Computed values

HSE06 hybrid DFT gives Al₄PAsSb₂ (010) (space group Cm) (8.3 Å film) a calculated minimum vertical band gap of 1.887 eV.
WC gives a neutral vacancy on the Ru sublattice in RuB₂ (space group Pmmn) (24-atom cell) a mean density of states in a window of roughly ±0.4 eV centred on EF of 0.269 states/eV per atom.
DFT (PBEsol) gives an As atom occupying a Te lattice site in wurtzite MgTe (1 in 18) a unit-cell parameter a of 4.543 Å, a unit-cell edge length c of 7.389 Å, an average distance from the impurity site to the 4 nearest atoms of 2.575 Å and a volumetric strain based on volume per atom of -1.178 %.
DFT (PBE) predicts that a Mo atom occupying a W lattice site in NaNbWO₆ (space group R3) (1 in 4) (remark: doubtful) has an energy of substitution of 0.86 eV.
r²SCAN+rVV10 gives TiNb₂Al₉ (100) (space group C2/m) (13.6 Å film) a mean density of states in a window of roughly ±0.2 eV centred on EF of 0.463 states/eV per atom.
DFT-LDA predicts that a Si atom occupying a Ga lattice site in GaAlP₂ (space group P4̄m2) (1 in 8) (remark: doubtful: it includes the strain energy of another functional's geometry) has an energy of substitution of 1.18 eV.
DFT (PBE) predicts that TiVSi₄ (110) (space group F222) (6.1 Å film) has a mean density of states in a window of roughly ±0.2 eV centred on EF of 0.865 states/eV per atom.
DFT-LDA predicts that a Sb atom occupying a Si lattice site (site 5 of 5) in Si₄C (space group I4̄m2) (2.5% Sb) has a mean density of states in a window of roughly ±0.4 eV centred on EF of 0.108 states/eV per atom.
DFT (PBEsol) gives the (100) surface of NiCuAl2 (space group Imm2) (8.2 Å film) a work function φ of 4.27 eV.
DFT (PBEsol) gives TaW (space group Cmme) a mean density of states in a window of roughly ±0.2 eV centred on EF of 0.699 states/eV per atom and a Fermi velocity averaged over the Fermi surface of 5.921 10⁵ m/s.
PBEsol+D3(BJ) predicts that a sheet of C2As2Te (space group P-3m1) (1 layer) has a mean density of states in a window of roughly ±0.2 eV centred on EF of 0.230 states/eV per atom.
r2SCAN meta-GGA predicts that Ga₆P₃Sb₂As (100) (space group C2) (18.4 Å film) has a calculated minimum vertical band gap of 0.993 eV.
DFT (PBE) predicts that body-centered cubic Au (110) (11.5 Å film) has a work function φ of 5.08 eV. Experimentally, Au (fcc, (110) 1x2 reconstructed, Fm-3m) has a work function of 5.28 eV ((110) face, UPS secondary electron cut-off).
DFT-LDA predicts that Cs (space group Im3̄m) has a mean atomic volume of 95.6 Å³ per atom. In experiments on it, the volume is 110.45 Å³/atom (5 K, diffraction).
SevenNet-0 (machine-learned potential) gives pyrite-type SnO2 (space group Pa-3) a mean atomic volume of 11.6 Å³ per atom. Experimentally, SnO2 (P42/mnm) has a volume of 11.92 Å³/atom (diffraction).
PW91 predicts that TaTiMo10 (space group I4/mmm) has a calculated Eg of 0.00 eV.